Computed values

| compound | space group | case | theory | remark | net magnetic moment [μB/atom] | experiment |
|---|---|---|---|---|---|---|
| BaFeSeO₆ | P312, #149 | fixed BaFeTeO₆ cell | GGA-PBEsol | doubtful | 0.22 | - |
| VWRhNi | Pmmm, #47 | fixed VWRhPt cell | HSE12 | - | 0.38 | - |
| MnNbVO₆ | P1, #1 | fixed CuNbVO₆ cell | vdW-DF-C09 | - | 0.56 | - |
| CoNiAl2 | P4/mmm | on the lattice of CoNiZn2 | LDA | - | 0.00 | - |
| V₃Co₄Zn | R3̄m, #166 | - | BEEF-vdW | - | 0.63 | - |
| CoAl7 | Fm-3m | on the lattice of CoPd7 | PBEsol+SOC | - | 0.00 | - |
| Fe₂CoGe | P4/mmm, #123 | - | PBEsol+SOC | - | 1.27 | Fe2CoGe (F-43m): saturation moment per atom 1.35 μB (polycrystal, 5 K, SQUID magnetometry at 5 T) |
| GdAgTe2 | P-421m | - | PBEsol+SOC | - | 0.00 | - |
| VMoSSe3 | P3m1 | on the lattice of TaMoSSe3 | r²SCAN+rVV10 | - | 0.17 | - |
| BaLa2Mn | R3m | - | optB88-vdW+SOC | - | 0.32 | - |
| Fe₇Ga | I4/mmm, #139 | ε_biax = -1.5% in the (110) plane | GGA-PBEsol | - | 1.88 | - |
| MoRuIrO6 | P3m1 | +1% biaxial strain in the (0001) plane, other dimensions held | r²SCAN | - | 0.21 | - |